First-principles data

r2SCAN meta-GGA run on V5Au2Ge in I4/mcm finished: net magnetic moment = 0.00 μB/atom
r²SCAN+U, by a search for non-collinear orders run on Mn₃AlO₆ (manganese aluminum oxide) in Ia3̄ finished: net moment with spins free to turn = 0.00 μB per formula unit
r2SCAN meta-GGA run on W₄Si₃ (tungsten silicide) in I4̄3d, (211) face finished: surface energy = 2.15 J/m2
r2SCAN meta-GGA run on Ba₄CeIr₂O₁₂ (barium cerium iridium oxide) in R3̄m (remark: the magnetic order is undecided) finished: largest atomic moment = 1.01 μB, magnetisation = 0.00 T
r²SCAN+U run on Ca₂FeMoO₆ (calcium iron molybdenum oxide) in P1̄ finished: net magnetic moment = 0.40 μB/atom; vs experiment: Ca2FeMoO6 (P21/c): net moment 0.36 μB/atom (give or take 0.1, with Fe on 4% of the Mo sites, at 5 K, by SQUID magnetometry, on a polycrystal)
r²SCAN+U run on ZnMo₂O₄ (zinc molybdenum oxide) in Fd3̄m finished: bulk modulus = 169 GPa
r2SCAN meta-GGA run on Ti₃Ir₈Ga intermetallic in P4/mmm finished: bulk modulus = 296 GPa
r2SCAN meta-GGA run on TiIr₂O₆ (titanium iridium oxide) in C2/m finished: computed band gap = 0.00 eV
r²SCAN+rVV10 run on magnesium germanium arsenide (MgGeAs₂) in P3m1 finished: formation energy = -0.14 eV/atom
r²SCAN+rVV10 run on Nb₅Se₄ (niobium selenide) in I4/m finished: net magnetic moment = 0.00 μB/atom
r²SCAN+rVV10 run on Bi₂ZrO₅ (bismuth zirconium oxide) in P2₁/c finished: density = 8.90 g/cm³, energy above competing phases = 40 meV/atom, cohesive energy = 5.39 eV/atom
r2SCAN meta-GGA run on W₉C (tungsten carbide) in I4/mmm finished: net magnetic moment = 0.00 μB/atom
r2SCAN meta-GGA run on CuGa₂Si₂ (copper gallium silicide) in Cmcm finished: volume = 18.0 Å³/atom
r²SCAN+U+rVV10 run on La₂Cu₃O₆ (lanthanum copper oxide) in Cmm2 finished: net magnetic moment = 0.00 μB/atom
r2SCAN meta-GGA run on YFe₂GaC (yttrium iron gallium carbide) in Cmcm finished: largest atomic moment = 2.09 μB, magnetisation = 0.00 T, size of the spin polarisation at Fermi level = 0.00 %, lead of parallel spins over the best other order = -157 meV per magnetic atom
r2SCAN meta-GGA run on Sc₂NiCu intermetallic in P2₁/m, (211̄) face, spin-paired calculation finished: work function = 3.37 eV